PBE+D3(BJ) predicts that ordered W0.75Mo0.25Se2 (Imm2) (biaxial ε∥ = -0.5%, (001) plane) (remark: doubtful) has an average electron effective mass of 0.47 m₀.

When SiC (R3m) is measured, the volume is 10.35 Å³/atom (diffraction). PET-OMAD-S (machine-learned potential) predicts that SiC (P63/mmc) has an average volume per atom of 8.3 A^3/atom.

EAM (force field) predicts that Fe7Co (Cmmm) has a VRH shear modulus G of 78.00 GPa, an E_VRH of 203.8 GPa, a Hill-averaged Poisson ratio of 0.306, a longitudinal wave speed cL in a polycrystal of 5.901 km/s, a polycrystalline transverse sound velocity of 3.119 km/s and a Debye temperature (elastic) of 457.9 K.

LDA gives WMoS3Se (P3m1) (+3% strain applied along the [1-100] axis) a harmonic mean of the directional hole effective masses of 0.727 m₀.

PBEsol gives AuIn3 (P63/mmc) a formation enthalpy of 0.01 eV/atom.

GW (G0W0 from PBE) predicts that Na3HI2 (P4/mmm) has a computed minimum vertical band gap of 5.799 eV.

As measured, unstrained CdSe (zincblende, F-43m) has a zone-centre TO phonon of 169 cm⁻¹ (300 K). PBE predicts that zinc-blende CdSe (F-43m) (biaxial ε∥ = +1%, (001) plane) (remark: without LO-TO splitting) has a top zone-centre optical mode of 157 cm⁻¹.

rev-vdW-DF2 predicts that CuO2 (Cmcm) (20 GPa) (remark: doubtful) has a lattice constant a of 2.857 Å, a cell parameter along the c axis of 3.854 Å and a mean NN distance of 1.906 Å.

PBEsol predicts that ordered Sc0.75In0.25N (C2/c) has a computed energy gap of 1.03 eV.

PBEsol gives an atomically thin sheet of InSbTe3 a computed energy gap of 0.24 eV.

In experiments on unstrained SrTiO3 (Pm-3m), the density is 5.123 g/cm³ (298 K). PBE gives tausonite (SrTiO3) (biaxial ε∥ = -4.5%, (001) plane) a theoretical density of 5.286 g/cc, a mean NN distance of 2.068 Å, a d_min(Ti–first shell) of 1.882 Å, a longest Ti bond length in the first coordination shell of 2.034 Å and a perpendicular strain ε⊥ along the (001) normal of 3.237 %.

GW (G0W0 from PBE) predicts that BAlAsSb (R3m) has a computed energy gap of 1.22 eV.

LDA gives ordered CoGe0.5Si0.5 (Pmn21) a magnetic moment per atom of 0.00 μB/atom.

PBEsol predicts that ScHfFe4 (F-43m) (biaxial ε∥ = -3%, (110) plane) has a mean density of states in a window of roughly ±0.2 eV centred on EF of 0.910 states/eV per atom, an electron spin polarization in an energy window around EF of 9.02 %, a highest spin magnetic moment among all atomic sites of 1.547 μB and a mean in-plane stress σ∥ (positive = tensile) of -9.505 GPa.

Measurements on In0.5Ga0.5P (alloy, F-43m) find a band gap of 1.98 eV. HSE06@PBE predicts that ordered In0.5Ga0.5P (P3m1) has a computed minimum vertical band gap of 1.345 eV.

PBE predicts that Sc2GaN3 (C2/m) (-1% strain applied along the [100] axis) has a lattice constant a of 16.02 Å, a lattice constant b of 3.142 Å, a cell parameter along the c axis of 5.472 Å, a theoretical density of 5.102 g/cc, a mean NN distance of 2.180 Å and a d_min(Ga–first shell) of 2.131 Å.